{"formula": "tetragonal UAsS", "sg": "P4/nmm", "xc": "HSE12s", "calculated band-gap energy [eV]": 0.00, "lab value": "band gap 0 eV (a metal, no gap)"}
{"formula": "HfBiTe", "case": "atomically thin sheet, 180°-twisted bilayer, Te-on-Hf stacking", "xc": "SG4", "mean density of states in a window of roughly ±0.2 eV centred on E_F [states/eV per atom]": 0.473}
{"formula": "Sr2Ag2Bi2Se3S3", "sg": "Pm", "case": "1 + 1 superlattice", "xc": "PBEsol", "average volume per atom [A^3/atom]": 25.2}
{"formula": "monoclinic V2CoIrNi2Si6", "sg": "Pm", "case": "SL with (m, n) = (1, 1)", "xc": "MACE-MPA-0 (machine-learned potential)", "ΔH_f [eV per atom]": -0.40}